According to HSE12s, AuIn2SnBi (P3m1) (ε_biax = -1.5% in the (0001) plane) has a theoretical E_g of 0.00 eV. Experiment gives unstrained Ni3Sn4 (C2/m) a band gap of 0 eV (metallic, no gap). According to HSEsol, Ni3Sn4 (C2/m) (-3.6% uniaxial deformation along [100]) has a theoretical E_g of 0.00 eV. Experiment gives K2TeBr6 (P21/c) an optical gap of 2.17 eV (optical). At the DD-PBE0 level, cubic potassium hexabromotellurate shows a theoretical E_g of 3.42 eV. According to HSE06 hybrid DFT, NiAs-type titanium monoantimonide has a theoretical E_g of 0.00 eV. At the HSE06 hybrid DFT level, ordered AgAlS1.5Te0.5 (C2) (-0.8% uniaxial deformation along [001]) shows a theoretical E_g of 2.63 eV. According to evGW@r2SCAN, AgNCO (P21/m) has a theoretical E_g of 5.89 eV. At the PBEsol+DMFT level, LaMn2Si2N (Cmmm) (+1% uniaxial strain along [100], other dimensions held) shows a theoretical E_g of 0.00 eV. At the HSE06 hybrid DFT level, FeCo9Ni2 (P3m1) shows a theoretical E_g of 0.00 eV. At the HSE06+D3 level, carbon disulfide (Pbcn) (at 1 gigapascals) shows a theoretical E_g of 3.61 eV. At the vdW-DF-cx level, ordered Hg0.5Zn0.5Se (P-4m2) (Pm configuration, 67% heteroatomic pairs) (remark: doubtful: the gap is so narrow that the bands may be crossed or inverted) shows a theoretical E_g of 0.08 eV. According to BEEF-vdW, TaV5Rh2 (P-4m2) (+2% biaxial strain in the (001) plane) has a theoretical E_g of 0.00 eV. According to DFT (PBEsol), Dy2CuO4 (I4/mmm) has a theoretical E_g of 0.00 eV. At the r2SCAN meta-GGA level, BaAgTeF (P4/nmm) shows a theoretical E_g of 2.05 eV. At the HSE06 hybrid DFT level, TlRbLi2TeSe (Pm) (ε_biax = +3% in the (001) plane) shows a theoretical E_g of 1.98 eV. In the lab, unstrained YNbO4 (C2/c) shows an optical gap of 4.3 eV (luminescence excitation spectrum). At the TASK level, fergusonite YNbO4 (C2/c) (+3.38% shear strain between [100] and [010]) shows a theoretical E_g of 4.71 eV. Experiment gives NbO2 (I41/a) at ambient pressure a band gap of 0.88 eV. According to r2SCAN meta-GGA, alpha-niobium dioxide (I41/a) (at 1.5 gigapascals) has a theoretical E_g of 0.71 eV. When C10H4N4S4 (P21/c) at ambient pressure is measured, the optical gap is 2.61 eV (powder, diffuse reflectance). At the r2SCAN+D3(BJ) level, C10H4N4S4 (P21/c) (at 2 GPa) shows a theoretical E_g of 1.52 eV. Measurements on unstrained SiC (3C, F-43m) find a band gap of 2.2 eV (298 K). According to PBE0, 3C-SiC (F-43m) (+1% biaxial strain in the (111) plane) has a theoretical E_g of 2.99 eV. Measurements on MnTe (zincblende, F-43m) find a band gap of 3.2 eV (film). According to PBEsol+DMFT, MnTe (F-43m) has a theoretical E_g of 0.55 eV. According to r2SCANh, Be2SnGeAs4 (I-4) has a theoretical E_g of 1.38 eV. At the PBEsol+DMFT level, Mn4NiAl5 (P4/mmm) (ε_biax = -2% in the (100) plane) shows a theoretical E_g of 0.00 eV. At the optB86b-vdW level, CaAg2AlSe4 (I222) shows a theoretical E_g of 0.00 eV. According to MS-PBEl, Ti3Mo4 (I4/mmm) (+0.8% biaxial strain in the (001) plane) has a theoretical E_g of 0.00 eV. According to DFT (PBEsol), ScZr7 (Immm) has a theoretical E_g of 0.00 eV. At the DFT (PBEsol) level, Al3B2Sb5 (I-4m2) (-4.5% biaxial strain in the (001) plane) shows a theoretical E_g of 0.00 eV. According to HSE06 hybrid DFT, Au2GaAsSe4 (I-4) has a theoretical E_g of 0.93 eV. At the HSE06 hybrid DFT level, Cs2RbInF6 (Fm-3m) shows a theoretical E_g of 7.49 eV. According to HSE06 hybrid DFT, InAl4N2Sb3 (R3m) has a theoretical E_g of 0.00 eV. At the SCAN level, PbZn4Te5 (I4/mmm) shows a theoretical E_g of 0.00 eV. At the HISS level, RhPt5Ru4 (P4/mmm) (constrained to the RhPt5Cu4 lattice) shows a theoretical E_g of 0.00 eV. At the N12 level, Fe4Co3Ni (I4/mmm) shows a theoretical E_g of 0.00 eV. According to LC-ωPBE, Ba2LaSbO6 (Fm-3m) (constrained to the Ba2DySbO6 lattice) has a theoretical E_g of 11.40 eV.